First-principles data

Crystal & Symmetry & experiment & Method & Average volume per atom [Å^3/atom] \\
\hline
LiCuF$_4$ & P2$_1$/c & - & DFT (r2SCAN) & 10.2 \\
Li$_3$Ta$_2$NbIr$_3$Ga$_3$ & P3m1 & - & DFT (r2SCAN) & 14.3 \\
CuCo3O4 & I4/mcm & - & r2SCAN+U & 9.7 \\
Ba$_3$La$_2$Ge$_2$Se$_4$ & R$\bar{3}$m & - & r2SCAN+rVV10 & 30.9 \\
WOF$_6$ & Cm & - & r2SCAN+U+rVV10 & 14.3 \\
Nb$_3$V$_5$O$_{20}$ & P4 & - & DFT (r2SCAN) & 12.9 \\
SiOF6 & Cm & - & r2SCAN+rVV10 & 13.8 \\
SrPbSeS & P4/mmm & - & r2SCAN+rVV10 & 28.2 \\
ZnTi$_3$N$_2$ & P6$_3$/mmc & - & DFT (r2SCAN) & 11.9 \\
V$_2$Mn$_5$Co$_2$Al$_3$ & I4mm & - & DFT (r2SCAN) & 13.0 \\
rhombohedral perovskite lanthanum cobalt oxide & - & LaCoO3 (Pm-3m): volume = 11.15 Å³/atom (diffraction) & hybrid DFT (HSE06) & 10.9 \\
CsNiO$_2$ & P1 & - & r2SCAN+U & 21.2 \\
Ba$_2$GaN$_2$ & I4/mmm & - & optB86b-vdW & 22.1 \\
MgSnAsP & I212121 & - & DFT (r2SCAN) & 26.3 \\
CeTh$_4$O$_{10}$ & I4/mmm & - & hybrid DFT (HSE06) & 14.2 \\
Cs$_2$RbSrSiS$_4$Br & P2$_1$/c & - & DFT (r2SCAN) & 32.8 \\